DFT results

We ran r2SCAN+rVV10 on tetragonal In2Se5 (I4/m) and found that its elastic constant (C16) is -2.8 GPa. We ran r2SCAN+rVV10 shifted to the HSE06 gap on monoclinic C6H11Cl3O2 (P21) and found that its refractive index at 589 nm (at 12° from a) is 1.63, its refractive index at 589 nm (at 19° from c) is 1.66 and its refractive index at 589 nm (along b) is 1.67. We ran r2SCAN on NaGa(SeO3)2 (Pnma) and found that its volume is 13.0 Å³ per atom. In experiments on it, the volume is 12.87 Å³/atom (173 K, diffraction). When monoclinic Ba2Se3 (C2/m) is calculated with r2SCAN+rVV10, the bulk over shear modulus is 3.90, the longitudinal sound speed is 3.19 km/s, the transverse sound speed is 1.39 km/s, the mean sound speed is 1.58 km/s, the Debye temperature is 145 K and the minimum lattice thermal conductivity is 0.32 W/(m K). When tetragonal La2Ir4SnSi3 (P-4m2) is calculated with r2SCAN, the interband ε2 (3 eV) is 11 and the interband ε2 (5 eV) is 9.4. When monoclinic C12H8F2N2 (P21/c) is calculated with r2SCAN+rVV10, the electrons per atom (filled shells, F 2p) is 5.2 and the band centre from the valence band top (filled shells, F 2p) is -6.21 eV. We ran r2SCAN on orthorhombic Nb13W3 (Amm2) and found that its colour CIELAB (L*) is 80, its colour CIELAB (a*) is 2, its colour CIELAB (b*) is 0.00 and its colour CIELAB (C*) is 2. We ran HSE06 on PbIF (P4/nmm) and found that its calculated band gap is 2.63 eV.